Calculations on Zn2HgCdSe4 (P-42m) with MACE-MPA-0 (machine-learned potential) yield a volume per atom of 27 A^3/atom.
Calculations on beta-PbO2 (biaxially strained by +1.5% in the (110) plane) with hybrid DFT (HSE06) yield a volume per atom of 14 A^3/atom. As measured, unstrained PbO2 (P42/mnm) has a volume of 13.88 Å³/atom (diffraction).